Computed values

revTPSS gives trigonal Ga3InTe4 (space group P3m1) (remark: doubtful: it includes the strain energy of another functional's geometry) an enthalpy of formation of -0.29 eV atom⁻¹. DFT-LDA predicts that cubic K2NbO6Ta (space group Fm-3m) has an enthalpy of formation of -3.01 eV atom⁻¹. DFT (PBEsol) gives orthorhombic Ag2CuSn (space group Pmm2) an enthalpy of formation of 0.01 eV atom⁻¹. DFT (PBE) predicts that rhombohedral AsIn2P (space group R3m) has an enthalpy of formation of -0.23 eV atom⁻¹. DFT-LDA predicts that monoclinic CLi2O3 (space group C2/m) (remark: doubtful: it includes the strain energy of another functional's geometry) has an enthalpy of formation of -2.04 eV atom⁻¹. Measurements on CLi2O3 (C2/c) find a formation enthalpy of -1200 kJ/mol (thermochemical compilation). r2SCAN+rVV10 gives orthorhombic GePt2Si (space group Pmm2) (remark: doubtful: it includes the strain energy of another functional's geometry) an enthalpy of formation of -0.35 eV atom⁻¹. DFT (PBEsol) predicts that paraelectric hexagonal MnO3Y has an enthalpy of formation of -2.72 eV atom⁻¹. PBE+U gives orthorhombic CsF5FeNi (space group Imma) an enthalpy of formation of -2.58 eV atom⁻¹.